PdSrF₄ (Fddd, No. 70)
functional: DFT (r2SCAN)
mean Bader charge (Sr): 1.74 e
mean Bader charge (Pd): 1.17 e
mean Bader charge (F): -0.73 e

Pt₂Ni₂ZrHf₂As₄ (Pm, No. 6)
functional: DFT (r2SCAN)
bulk modulus: 140 GPa

CaPtAl2 (R3m)
functional: DFT (r2SCAN)
field gradient Vzz (Ca): -2.97 ×10²¹ V/m²
field gradient's asymmetry (Ca): 0.00
quadrupole coupling size (Ca): 2.93 MHz
highest NQR line (Ca): 0.628 MHz

La3MgO (Pmmm)
functional: r²SCAN+rVV10
elastic constant (C11): 79.5 GPa
elastic constant (C12): 35.6 GPa
elastic constant (C13): 21.5 GPa
elastic constant (C22): 99.1 GPa
elastic constant (C23): 26.7 GPa
elastic constant (C33): 75.0 GPa

C10H10Br2HgN6O2 (P-1)
functional: r²SCAN+rVV10
volume: 11.3 Å³/atom
lab value: volume 12.17 Å³/atom (298 K, diffraction)

Sn₂Pd₃Sr (P6/mmm, No. 191)
functional: DFT (r2SCAN)
states at the Fermi level per eV per atom of its element (Sr 4d): 0.58
states at the Fermi level per eV per atom of its element (Pd 4d): 0.21
states at the Fermi level per eV per atom of its element (Sn 5s): 0.064
states at the Fermi level per eV per atom of its element (Sn 5p): 0.41

Ag₂KPS₄ (I-42m, No. 121)
functional: DFT (r2SCAN)
hole mass (in the ab plane): 0.60 m_e
hole mass (along c): 0.64 m_e

Al₂C₃N₆ (R-3c, No. 167)
functional: DFT (r2SCAN)
bulk modulus: 113 GPa

Ru₅Y₂B₄ (Fmmm, No. 69)
functional: DFT (r2SCAN)
formation energy: -0.54 eV/atom

Ti₁₂Sr₁₆O₃₉ (P1, No. 1)
functional: hybrid DFT (HSE06)
sizes of the largest moments within atomic spheres (Ti): 0.53 μB

Y₈Ge₃Se₃S (R-3m, No. 166)
functional: r²SCAN+rVV10
states at the Fermi level: 0.33 per eV per atom

TiLa₂P₂N₆ (R-3m, No. 166)
functional: hybrid DFT (HSE06)
calculated band gap: 1.95 eV

AlCo₆Sc₁₂ (Im-3, No. 204)
functional: r²SCAN + SOC
orbital moments (spins along a, Sc): -0.003 μB
orbital moments (spins along a, Co): 0.033 μB

Sn₄Au₃MgSr₂ (P-4m2, No. 115)
functional: DFT (r2SCAN)
volume: 25.3 Å³/atom

NiHf₄Ge (I422, No. 97)
functional: DFT (r2SCAN)
electrons per atom (filled shells, Ge 4p): 3.1
band centre from the Fermi level (filled shells, Ge 4p): -3.37 eV

Rh₃MgB (Amm2, No. 38)
functional: DFT (r2SCAN)
unscreened plasma energy of free electrons: 5.30 eV
least unscreened plasma energy over polarisations: 4.71 eV
lowest plasmon: 13.72 eV
plasmonic quality −ε1/ε2 at 633 nm: 0.18
sunlight absorbed by an opaque piece: 34 %
daylight through a 10 nm film: 25 %

Al₄GaIrY (P4/mmm, No. 123)
functional: DFT (r2SCAN)
shear modulus: 72.3 GPa
Young's modulus: 177 GPa
Poisson ratio: 0.22
density: 6.05 g/cm³
hydrostatic bulk modulus: 106 GPa
universal anisotropy index: 0.20

strontium aluminum fluoride (C2/c, No. 15)
functional: DFT (r2SCAN)
formation energy: -4.01 eV/atom

Sn₃Pd₁₂As (P4/mmm, No. 123)
functional: DFT (r2SCAN)
interband ε2 (0.5 eV): 38
interband ε2 (0.75 eV): 44
interband ε2 (1 eV): 49
interband ε2 (1.25 eV): 52
interband ε2 (1.5 eV): 50
interband ε2 (2 eV): 33

InAuSc (P6₃/mmc, No. 194)
functional: DFT (r2SCAN)
permittivity at 633 nm (ε1): -3.5
permittivity at 633 nm (ε2): 19

ordered Hg₀.₅Zn₀.₅S (Cm, No. 8)
functional: DFT (r2SCAN)
distance to the next valence band: 0.02 eV

Pb3SnTe4 (P4/mmm)
functional: GW (G0W0@r²SCAN)
calculated least direct gap: 0.71 eV
quasiparticle weight at valence top: 0.78
quasiparticle weight at conduction bottom: 0.78

Zn₂NiZr (Cmcm, No. 63)
functional: DFT (r2SCAN)
bulk modulus: 134 GPa

PdZrLi (P4/nmm, No. 129)
functional: DFT (r2SCAN)
reflectance (450 nm): 61 %
reflectance (550 nm): 56 %
reflectance (633 nm): 52 %
reflectance (650 nm): 53 %

PdGeTe₄ (Cmc2₁, No. 36)
functional: r²SCAN+rVV10
formation energy: -0.15 eV/atom

FeY₂ (I4/mmm, No. 139)
functional: r²SCAN+rVV10
unscreened plasma energy of free electrons: 3.01 eV
least unscreened plasma energy over polarisations: 2.48 eV
lowest plasmon: 12.55 eV
plasmonic quality −ε1/ε2 at 633 nm: 0.16
sunlight absorbed by an opaque piece: 44 %
daylight through a 10 nm film: 30 %

CeLi₂K₂Se₄ (C2/m, No. 12)
functional: r²SCAN+rVV10 shifted to the HSE06 gap
refractive index at 589 nm (nearly perpendicular to the ab plane): 2.48
refractive index at 589 nm (at 5° from a): 2.73
refractive index at 589 nm (along b): 2.84

NpRh₂Ag₃S₆ (C2/m, No. 12)
functional: DFT (r2SCAN)
distance to the next valence band of its spin: 0.41 eV

Bi₂Pb₃Se₆ (R-3m, No. 166)
functional: hybrid DFT (HSE06)
calculated band gap: 0.87 eV

ZnSrAsH (P3m1, No. 156)
functional: DFT (r2SCAN)
formation energy: -0.85 eV/atom

CoFe₂V (F-43m, No. 216)
functional: DFT (r2SCAN)
colour CIELAB (L*): 81
colour CIELAB (a*): -2
colour CIELAB (b*): 0.00
colour CIELAB (C*): 2

Ga₂IrSr₈ (C2/m, No. 12)
functional: DFT (r2SCAN)
mean Bader basin volume (Sr): 26.7 Å³
mean Bader basin volume (Ir): 62.7 Å³
mean Bader basin volume (Ga): 60.9 Å³